Cs2LiCrF6 in P-3m1
functional: PBEsol+SOC
largest local spin magnetic moment μ$_{spin}$: 2.778 μ_B
magnitude of the largest atomic orbital magnetic moment: 0.032 μ_B

Fe3As2O8 in P-1, +2% biaxial strain in the (001) plane, other dimensions held
functional: r2SCAN+rVV10
largest local spin magnetic moment μ$_{spin}$: 3.502 μ_B

monoclinic CrFe$_3$Li$_4$O$_8$ in P2/m, (001) biaxial strain, ε$_∥$ = -2.4%, ε$_⊥$ = 0
functional: r²SCAN
largest local spin magnetic moment μ$_{spin}$: 4.092 μ_B
strain energy: 15.02 meV per atom
average in-plane normal stress (+ tensile, − compressive): -11.14 GPa

Ga2CrTeO8 in Cmmm, +2.4% biaxial strain in the (001) plane, other dimensions held
functional: LAK
largest local spin magnetic moment μ$_{spin}$: 2.213 μ_B

trigonal FeIO$_6$Rb in P312, under 5 GPa pressure
functional: PBEsol+U
largest local spin magnetic moment μ$_{spin}$: 3.502 μ_B

tetragonal Cl$_5$MnTl$_3$ in I4/mcm
functional: LDA
largest local spin magnetic moment μ$_{spin}$: 4.260 μ_B

Fe in Fm-3m, +1% uniaxial strain along [111]
functional: WC
remark: doubtful: differences from other cells or methods may come from unequal k-meshes, smearings or other settings
largest local spin magnetic moment μ$_{spin}$: 0.400 μ_B
measured: unstrained Fe (fcc, Fm-3m): ordered moment = 0.7 μB (for Fe, metastable fcc phase)

antifluorite Cl$_6$K$_2$Re in Fm$\bar{3}$m, uniaxially strained by -1.5% along [001]
functional: r²SCAN
remark: not the ground state
largest local spin magnetic moment μ$_{spin}$: 2.486 μ_B
strain energy: 0.439 meV per atom
applied uniaxial stress (σ > 0 for tension): -0.279 GPa
measured: unstrained Cl6K2Re (Fm-3m): ordered moment = 2.7 μB (for Re, neutron diffraction)

orthorhombic SeV in Cmcm, uniaxially strained by +3% along [010]
functional: LDA+U
largest local spin magnetic moment μ$_{spin}$: 2.559 μ_B

monoclinic Co$_2$Cu$_2$Pd in C2/m, spin-parallel state
functional: r²SCAN
largest local spin magnetic moment μ$_{spin}$: 1.943 μ_B

CuV2O6 in P-1, +2% uniaxial strain along [001], other dimensions held
functional: r²SCAN
largest local spin magnetic moment μ$_{spin}$: 0.667 μ_B
strain energy: 1.943 meV per atom
applied uniaxial stress (σ > 0 for tension): 2.507 GPa
measured: unstrained CuV2O6 (triclinic, P-1): ordered moment = 0.72 μB (for Cu, 0 K, powder neutron diffraction with NMR extrapolation)

orthorhombic BFe in Pnma, collinear uudd ordering
functional: MS1
largest local spin magnetic moment μ$_{spin}$: 1.438 μ_B
energy difference E − E(ferromagnetic start): 47.77 meV per Fe atom
measured: BFe (Pnma): ordered moment = 1.1 μB (for Fe, 4 K, magnetisation)

tetragonal AgRu in P4/mmm
functional: LDA
remark: doubtful
largest local spin magnetic moment μ$_{spin}$: 0.000 μ_B

monoclinic CuNa$_2$NiO$_4$ in P2/m
functional: HSE06
largest local spin magnetic moment μ$_{spin}$: 0.975 μ_B

tetragonal BiMnRb in P4/nmm
functional: r2SCAN+rVV10
largest local spin magnetic moment μ$_{spin}$: 4.284 μ_B
measured: ordered moment = 4.24 μB (powder, for Mn, 4.2 K, neutron diffraction)

orthorhombic GaNdO$_3$ in Pnma, (001) biaxial strain, ε$_∥$ = +3%, ε$_⊥$ = 0
functional: GGA-PBEsol
largest local spin magnetic moment μ$_{spin}$: 2.841 μ_B
measured: unstrained GaNdO3 (Pnma): ordered moment = 1.1 μB (for Nd, powder neutron diffraction)